DFT results

When BaIrRhB<sub>2</sub> in I-4m2 is calculated with DFT (PBEsol), the resistivity times mean free path, ρλ (in the basal plane) is 25.83 10⁻¹⁶ Ω m², the Poisson's ratio (Hill average) is 0.253, the longitudinal speed of sound in a polycrystal is 4.566 km/s, the transverse speed of sound in a polycrystal is 2.625 km/s and the elastic Debye temperature is 336.8 K.

When BiRhBr6 in C2 is calculated with rVV10, the formation energy is -0.84 eV per atom.

When HfCuP in P-6m2 is calculated with HSE06 hybrid DFT, the density of states within about 0.2 eV of the Fermi level is 0.083 states/eV per atom, the shear modulus (Hill average) is 86.25 GPa, the Young's modulus (Hill average) is 221.2 GPa, the elastic constant C11 is 286.3 GPa, the elastic constant C12 is 144.1 GPa and the elastic constant C13 is 111.5 GPa.

We ran r2SCAN meta-GGA on Ba<sub>2</sub>SrB<sub>2</sub>O<sub>6</sub> in C2/m (remark: without LO-TO splitting) and found that its highest zone-center phonon frequency is 1230 cm⁻¹.

We ran MACE-MPA-0 (machine-learned potential) on NaRhGa in P4/nmm and found that its formation energy is -0.37 eV per atom.

We ran r2SCAN meta-GGA on MgCd<sub>2</sub>S<sub>2</sub>Se in I-4m2 (+0.8% biaxial strain parallel to (001)) and found that its lowest optical phonon at the zone centre (negative if imaginary) is 46.81 cm⁻¹, its mean lattice thermal conductivity at 300 K is 7.137 W/(m K), its lattice thermal conductivity across the c axis at 300 K is 8.014 W/(m K) and its mean lattice thermal conductivity at 300 K with a single isotope of each element is 7.316 W/(m K).

As measured, KAuS (Cmcm) has a volume of 26.89 Å³/atom (diffraction). When KAuS in Pnma is calculated with r2SCAN meta-GGA, the volume is 31.0 Å³ per atom.

When MgAl<sub>2</sub>GeO<sub>6</sub> in R3 is calculated with r2SCAN meta-GGA, the lowest optical phonon at the zone centre (negative if imaginary) is 250.2 cm⁻¹, the mean electronic relative permittivity is 3.260, the long-wavelength refractive index (mean over directions) is 1.806 and the birefringence (extraordinary less ordinary index) is -0.022.

When V3Pd6ZnCd2 in Cmmm is calculated with r2SCAN meta-GGA, the net magnetic moment is 0.42 μB per atom.

When Sr<sub>2</sub>CrTaO<sub>6</sub> in I4/m is calculated with DFT (PBEsol) (remark: not the ground state; doubtful), the hole mass (harmonic mean over directions) is 2.681 m_e.

We ran MS0 on Rb2TiCl4Br2 in I4/mmm and found that its calculated band gap is 2.44 eV.

When IrPtSi<sub>2</sub> in Pmn2<sub>1</sub> is calculated with sX-LDA, the calculated band gap is 0.00 eV.